Simulation summary

formula, space group, system, method, remark, result, experiment
PtMoSe₂Te₂, No. 187, -, r²SCAN+rVV10, doubtful: it includes the strain energy of another functional's geometry, E_form -0.3 eV/atom, -
LaRu₂Ge₂, No. 139, -, MACE-MPA-0 (machine-learned potential), without LO-TO splitting, top zone-centre optical mode 254 cm⁻¹, -
SrPbHf₂O₆, No. 123, fixed SrPbTi₂O₆ cell, r2SCAN meta-GGA, -, computed band-gap energy 4.2 eV, -
zinc-blende carborundum, -, -, PBE+D3, -, polycrystalline longitudinal sound velocity 12.20 km/s; transverse sound velocity vt of the polycrystalline aggregate 7.791 km/s; Debye temperature (elastic) 1169 K, "longitudinal speed of sound = 11.2 km/s (cubic), Debye temperature = 1200 K (3C, 300 K); SiC (phase not stated): transverse speed of sound = 7.57 km/s (typical polycrystalline ceramic, density 3.16 g/cm3)"
cubic strontium titanium oxide, -, -, PET-OMAD-S (machine-learned potential), -, polycrystalline longitudinal sound velocity 7.907 km/s; transverse sound velocity vt of the polycrystalline aggregate 4.657 km/s; Debye temperature (elastic) 675.4 K, "longitudinal speed of sound = 8.029 km/s (perovskite, 298 K, Hill average of single-crystal elastic constants, ultrasonic pulse), transverse speed of sound = 4.778 km/s (perovskite, cubic, 298 K, Hill average of single-crystal constants, ultrasonic pulse), Debye temperature = 515 K (from heat capacity below 9 K, on a single crystal)"
Fe₂NiO₃, No. 12, -, PBE+U, -, mean atomic volume 10 Å³/atom, -
MgCd₃Cu₂O₆, No. 156, "(0001) biaxial strain, ε∥ = +1.6%, ε⊥ = 0", PET-OMat-S (machine-learned potential), -, energy relative to the unstrained structure 4.592 meV/atom; direction-averaged in-plane stress σip (positive for tension) 3.184 GPa, -
A15 trivanadium silicide, No. 223, "(001) biaxial strain, ε∥ = +3%, ε⊥ = 0", GGA-PBEsol, -, density of states N(E) averaged over approximately EF ± 0.2 eV 1.409 states/eV per atom; direction-averaged in-plane stress σip (positive for tension) 11.88 GPa, -